## In3P2Sb (space group Imm2)
PBEsol results
volume: 28.2 Å³ per atom

## NiAs-type IrSn
optB88-vdW results
volume: 20.6 Å³ per atom
experiment: volume 19.05 Å³/atom (diffraction)

## GaInBP3 (space group P3m1)
PBEsol results
volume: 18.8 Å³ per atom

## brucite (MgH2O2), pressurized to 6 GPa
r2SCAN+D3(BJ) results
volume: 7.1 Å³ per atom
experiment: MgH2O2 (P-3m1) at ambient pressure: volume 8.15 Å³/atom (diffraction)

## SrGaGeH (space group P3m1)
PBE results
volume: 20.0 Å³ per atom

## fcc Ca, +1% isotropic strain within the (111) plane
MEAM (force field) results
volume: 44.0 Å³ per atom
experiment: unstrained Ca (Fm-3m): volume 43.63 Å³/atom (299 K, diffraction)

## CsCl-type ScCu
r2SCAN results
volume: 17.0 Å³ per atom
experiment: volume 17.26 Å³/atom (diffraction)

## Li3Sb (space group Fm-3m)
PBEsol results
volume: 17.1 Å³ per atom
experiment: volume 17.75 Å³/atom (diffraction)

## RuNiSi4 (space group P4/mmm)
PBE results
volume: 14.3 Å³ per atom

## AlBAs2 (space group P-4m2), under uniaxial strain of +0.5% in the [100] direction
optB88-vdW results
volume: 18.8 Å³ per atom

## ε-TiH2 (space group I4/mmm)
PET-OMat-S (machine-learned potential) results
volume: 7.2 Å³ per atom
experiment: volume 7.25 Å³/atom (diffraction)

## wurtzite ZnSe (space group P63mc)
Stillinger-Weber (force field) results
volume: 22.8 Å³ per atom
experiment: volume 22.39 Å³/atom (diffraction)

## B3 AlP, pressurized to 0.5 GPa
GFN1-xTB (tight binding) results
volume: 21.3 Å³ per atom

## SiO2 (space group Cc), pressurized to 6 GPa
r2SCAN results
volume: 12.5 Å³ per atom
experiment: SiO2 (Cc) at ambient pressure: volume 14.74 Å³/atom (diffraction)

## cubic ZrN, pressurized to 5 GPa
PET-OMAD-S (machine-learned potential) results
volume: 11.5 Å³ per atom
experiment: ZrN (Fm-3m) at ambient pressure: volume 11.99 Å³/atom (diffraction)

## Al3P2N (space group Cmc21)
PBE results
volume: 16.7 Å³ per atom